Calculated properties

* Hf8Ru3Ni (P4/mmm): PET-OMat-S (machine-learned potential) energy of formation -0.43 eV per atom
* rhombohedral BiFeO<sub>3</sub> (R3c), sheared by +3.6% between the [1-100] and [11-20] axes: r2SCAN mean electron mass 3.78 electron masses
* Hf<sub>2</sub>Si (hafnium silicide) (Pnma): PBEsol transverse speed of sound in a polycrystal 2.325 km/s, elastic Debye temperature 292.5 K
* La2Ir3CuTl4 (P-4m2): r2SCAN energy of formation -0.13 eV per atom
* SnGe2SiSe8 (P-4), +1% biaxial strain in the (100) plane, other dimensions held: mTASK calculated band gap 2.91 eV
* Bi<sub>2</sub>Ta<sub>2</sub>O<sub>7</sub> (bismuth tantalum oxide) (Fd-3m): PET-OMat-S (machine-learned potential) lowest optical phonon at the zone centre (negative if imaginary) -53.96 cm⁻¹
* ZrS2, sheet: PBEsol mean electron mass 0.46 electron masses
* N (Immm): HSE06+D3 calculated band gap 9.57 eV [experimental value: N2 (Pa-3): optical gap 8.5 eV (film, 6 K, VUV absorption)]
* C<sub>2</sub>H<sub>7</sub>ClN<sub>4</sub>O<sub>5</sub> (P2<sub>1</sub>/c), under an applied pressure of 4 GPa: PET-OMat-S+D3(BJ) (machine-learned potential) (remark: without LO-TO splitting) top optical phonon 3570 cm⁻¹
* V-Fe-Co compound V<sub>2</sub>FeCo<sub>3</sub> (C2), +3% isotropic strain within the (001) plane: r2SCAN (remark: doubtful) density of states within about 0.2 eV of the Fermi level 0.962 states/eV per atom, spin polarisation near the Fermi level -33.53 %, largest spin moment on one atom 2.563 μB
* Mg2CuGaSe4 (I-4), at 6 GPa: r2SCAN+D3(BJ) calculated band gap 1.95 eV
* ordered AuAl<sub>0.5</sub>Ga<sub>0.5</sub>O<sub>2</sub> (R-3m): GAM volume 12.4 Å³ per atom
* In2S3 (P21/m): PBEsol volume 23.0 Å³ per atom [experimental value: In2S3 (R-3c): volume 21.83 Å³/atom (diffraction)]
* ordered AuIn<sub>0.5</sub>Al<sub>0.5</sub>S<sub>0.5</sub>Se<sub>1.5</sub> (P1): optB86b-vdW+U hole mass (harmonic mean over directions) 0.547 m_e
* Zr<sub>3</sub>B<sub>2</sub> (zirconium boride) (P4/mbm): r2SCAN+SOC density of states within about 0.2 eV of the Fermi level 1.012 states/eV per atom
* Cu<sub>3</sub>SbSe<sub>4</sub> (Pmm2): BLYP (remark: doubtful: it includes the strain energy of another functional's geometry) energy relative to the I-42m order 42.98 meV/atom
* ordered Ba<sub>0.5</sub>Sr<sub>0.5</sub>O<sub>2</sub> (C2/m), under an applied pressure of 8 GPa: HSE06 calculated band gap 4.15 eV
* YPdGeSi (Cmcm), +1.5% isotropic strain within the (010) plane: MS0 density of states within about 0.2 eV of the Fermi level 0.294 states/eV per atom
* ordered Ba<sub>1.5</sub>Sr<sub>0.5</sub>GeO<sub>3</sub> (P-3m1), ε<sub>biax</sub> = +2% in the (10-10) plane, all other strains zero: rMS-RPBEl (remark: doubtful) mean electron mass 1.24 electron masses
* Ti-Cu compound TiCu<sub>5</sub> (F-43m): HISS density of states within about 0.2 eV of the Fermi level 0.452 states/eV per atom
* C<sub>6</sub>H<sub>8</sub>N<sub>8</sub>O<sub>8</sub> (C2/m), under an applied pressure of 6 GPa: r2SCAN+D3(BJ) mean electron mass 1.24 electron masses
* Pt-Rh-Co compound PtRhCo<sub>8</sub> (P4/m), ε<sub>biax</sub> = +3% in the (001) plane, all other strains zero: PBEsol+DMFT largest lasting moment of a d shell in the paramagnet 1.251 μB, largest instantaneous moment of a d shell 1.786 μB, mass enhancement of the quasiparticles 3.433
* ordered CdCuP<sub>0.5</sub>As<sub>0.5</sub> (P-6m2): rSCAN energy of formation 0.03 eV per atom
* SrPbMgH6 (P3m1), +1.2% shear strain between [0001] and [1-100]: r2SCAN onset of strong absorption (10 per μm) 3.219 eV, reflectance at 589 nm 22.45 %, refractive index at 589 nm 2.801, extinction coefficient at 589 nm 0.000, refractive index at 193 nm 1.461, extinction coefficient at 193 nm 1.537